[HSE06] KTaSe₃ in P2₁/c: calculated Eg = 0.57 eV
[r2SCAN+U+rVV10] CaMnO₄H₃ in P1̄: heat of formation = -1.84 eV per atom
[r2SCAN+rVV10] Rb₂HgTe in Fm3̄m: V/N = 38.5 Å3/atom
[r2SCAN] ScCd3 in P63/mmc: V/N = 21.1 Å3/atom; vs expt.: volume = 21.05 Å³/atom (diffraction)
[r2SCAN] MoNiB in Pnma: crystal density = 8.98 g/cm3, atomisation energy per atom = 5.90 eV per atom, density of states at the Fermi level = 0.593 per eV per atom
[r2SCAN] NaTa₂BS₂ in R3̄m, spin polarization neglected: crystal density = 7.99 g/cm3, atomisation energy per atom = 6.01 eV per atom, density of states at the Fermi level = 0.25 per eV per atom
[r2SCAN] Li₂BaRh₄Ge₂ in P4/mmm: V/N = 17.1 Å3/atom
[r2SCAN+rVV10] K2CuNiCl6 in P21/c: energy of the lowest non-ferromagnetic order relative to the ferromagnetic state = -89 meV per magnetic atom
[HSE06] CsTl₄F₅ in R3̄m: calculated min. direct gap = 3.49 eV
[HSE06] LiLa₅S₈ in I4̄: calculated Eg = 2.77 eV
[r2SCAN] YCu₃Al₄O₁₂ in Im3̄: crystal density = 5.36 g/cm3, energy relative to competing phases = 2 meV atom⁻¹, atomisation energy per atom = 5.61 eV per atom
[r2SCAN] Cu₅F₁₄ in P1̄: crystal density = 4.39 g/cm3, energy relative to competing phases = 3 meV atom⁻¹, atomisation energy per atom = 3.36 eV per atom
[HSE06] Mg3WN4 in I-42m: calculated Eg = 4.13 eV
[r2SCAN] Y2WO6 in P2/c: calculated Eg = 3.76 eV
[r2SCAN] ThIr₂Ge₂ in P4/nmm: V/N = 18.4 Å3/atom
[r2SCAN] TlPdF3 in Fd-3m: current spin polarization P (maximized over direction) = 0.0 %, largest altermagnetic splitting between spin-up and spin-down bands = 0.00 eV, average altermagnetic spin splitting = 0.000 eV, energy gain of the most stable altermagnetic configuration over the lowest non-altermagnetic one = 0.0 meV per magnetic atom
[r2SCAN] BaTi₂N₂Se₂ in Immm: crystal density = 5.36 g/cm3, atomisation energy per atom = 5.45 eV per atom
[PBE] SmN in Fm3̄m: crystal density = 8.38 g/cm3, density of states at the Fermi level = 0.02 per eV per atom; vs expt.: density = 8.5 g/cm³ (cubic, theoretical (fully dense) density)
[r2SCAN+U] KV₂O₄ in Immm (remark: the magnetic order is undecided): magnetic moment per atom = 0.43 μB/atom
[PBE] EuGe in P2₁/c: crystal density = 7.16 g/cm3, energy relative to competing phases = 94 meV atom⁻¹, atomisation energy per atom = 3.48 eV per atom, density of states at the Fermi level = 0.58 per eV per atom
[r2SCAN+U] CaMn₂O₄ in Pbcm: magnetic moment per atom = 0.00 μB/atom
[PBE] LaPtAs in I4/mmm: V/N = 22.6 Å3/atom
[r2SCAN] Mn₃Mo₂O₈ in P1: site magnetic moment (max.) = 4.06 μB, volume magnetization μ0M = 0.24 T, energy of the lowest non-ferromagnetic order relative to the ferromagnetic state = -32 meV per magnetic atom
[r2SCAN] Sc₂Pt₂In in P4/mbm: magnetic moment per atom = 0.00 μB/atom